## CdHgZn2Se4 (I-4)
evGW0@r2SCAN results
theoretical energy band gap: 1.48 eV

## TaMoS₃Te (#156), +2% biaxial strain in the (0001) plane, other dimensions held
HSE06+D3(BJ) results
net spin moment: 0.14 μB per atom

## RbAu3Si (R3m)
HSE06 hybrid DFT results
theoretical energy band gap: 0.26 eV

## Co₃Cu₂Ge (#65)
DFT (PBEsol) results
volume per atom: 11.1 A^3/atom

## Al₇PAs₄Sb₂ (#160), on the lattice of Ga7PAs4Sb2
r2SCAN0+SOC results
theoretical Eg^dir: 2.195 eV

## SrCaMn₄Ge₄ (#65)
PET-OMat-S (machine-learned potential) results
remark: without LO-TO splitting
maximum zone-center phonon frequency (no LO-TO splitting): 274 cm^-1

## Sr₂Fe₂OS₂Cl₂ (#139), -2% uniaxial strain along [001]
r2SCAN meta-GGA results
remark: without LO-TO splitting
maximum zone-center phonon frequency (no LO-TO splitting): 347 cm^-1

## In₂Al₂PSb₃ (#25)
r2SCAN meta-GGA results
min. optical phonon freq. at Γ (imag. as negative): 44.02 cm^-1
mean κ_lat (T = 300 K): 13.47 W/m·K
Tr(κL)/3 at 300 K with zero isotopic mass variance: 13.56 W/m·K

## Mo₈CrW (#2)
PET-OMat-S (machine-learned potential) results
transverse sound velocity vt of the polycrystalline aggregate: 3.210 km s⁻¹
θD from elastic constants: 428.9 K

## Ag₂CuAuGa₈ (#139)
DFT (PBEsol) results
ΔHf: -0.08 eV/atom

## NbP (#62), on the lattice of WP
r2SCAN meta-GGA results
remark: without LO-TO splitting
maximum zone-center phonon frequency (no LO-TO splitting): 449 cm^-1
measured: unstrained NbP (I41md): highest zone-centre phonon = 391 cm⁻¹ (single crystal, Raman at room temperature)

## Ti₂VMoN₂ (#44)
MACE-MPA-0 (machine-learned potential) results
ΔHf: -0.97 eV/atom